Computed values

MnPS$_{3}$ (C2/m) by BLYP (remark: it relaxed far from the starting structure) -> unit-cell parameter a 6.207 Å, b-axis length 10.749 Å, unit cell dimension c 12.706 Å, β 101.00 ° [experimental value: a = 6.08 Å (on the paper's own axes)]